Calculations on alpha-BiFeO₃ with r2SCAN yield a volume of 12.5 A^3/atom. When BiFeO3 (R3c) is measured, the volume is 12.47 Å³/atom (295 K, diffraction).